According to DFT (PBEsol), SbAl₃N₂P₂ (space group Pm) (at 20 GPa) has a density of states within about 0.2 eV of the Fermi level of 0.139 states/eV per atom. According to DFT (PBEsol), lanthanum lutetium oxide (space group P3m1) has an electron effective mass of 1.07 electron masses. At the GFN1-xTB (tight binding) level, cubic gallium monoarsenide (+0.8% uniaxial strain along [110]) (remark: without LO-TO splitting) shows a highest zone-center phonon of 213 cm⁻¹. When unstrained GaAs (F-43m) is measured, the highest zone-centre phonon is 269 cm⁻¹ (far-infrared ellipsometry). At the DFT (PBE) level, PbAl2O4 (space group Ama2) shows a calculated band gap of 3.96 eV. According to MACE-MPA-0+D3(BJ) (machine-learned potential), MgZn₂Se₃ (space group P3m1) (remark: without LO-TO splitting) has a highest zone-center phonon of 319 cm⁻¹. At the DFT (PBEsol) level, KLaTi₂O₆ (space group Amm2) (+2.4% shear strain between [001] and [100]) shows an electron effective mass of 0.97 electron masses. According to MACE-MPA-0 (machine-learned potential), B-vanadia has a volume of 10.9 Å³ per atom. Measurements on V2O5 (Pmmn) find a volume of 12.65 Å³/atom (diffraction). According to PBEsol+D3(BJ), ZnC₂Se₂ (space group Pc) (remark: doubtful: it includes the strain energy of another functional's geometry) has a formation energy of 0.84 eV per atom. According to PET-OMat-S (machine-learned potential), RuCo₆ (space group Cmcm) has a lowest optical phonon at the zone centre (negative if imaginary) of -72.36 cm⁻¹. At the SCAN level, Y₂Sc₅InN₈ (space group C222) shows a hole mass (harmonic mean over directions) of 0.401 m_e. According to DFT (PBEsol), TaNbO₅ (space group Pmc2₁) (-3% uniaxial strain along [100]) has a hole mass (harmonic mean over directions) of 1.643 m_e, an energy relative to the unstrained cell of 11.48 meV/atom and a uniaxial stress, positive in tension of -9.203 GPa. According to DFT (PBEsol), KSrHfBiO₆ (space group F4̄3m) has a density of 7.199 g/cm³, a mean distance to the nearest neighbour of 2.223 Å, a lattice constant a of 8.257 Å and a mean distance from the K site to its 12 nearest neighbours of 2.919 Å. At the DFT (PBE) level, Ag₂Na₂Cl₃Br (space group Pmm2) (+1.6% biaxial strain in the (001) plane) shows a lattice constant a of 4.131 Å, a lattice constant b of 5.882 Å, a lattice constant c of 7.867 Å, a density of 3.892 g/cm³, a mean distance to the nearest neighbour of 2.809 Å and a shortest distance from Na to its first shell of neighbours of 2.784 Å. At the HSE06@PBE level, HfGeSiN₄ (space group I2₁2₁2₁) shows a calculated smallest direct gap of 4.346 eV. At the DFT (PBEsol) level, Nb3Al3C5 (space group P63/mmc) (remark: without LO-TO splitting) shows a highest zone-center phonon of 888 cm⁻¹. At the PET-MAD-S 1.6 (machine-learned potential) level, Ba₂ZrSi₂O₈ (space group P4bm) (+3% biaxial strain in the (001) plane, other dimensions held) shows an energy relative to the unstrained cell of 21.38 meV/atom and a mean in-plane stress, positive in tension of 7.086 GPa.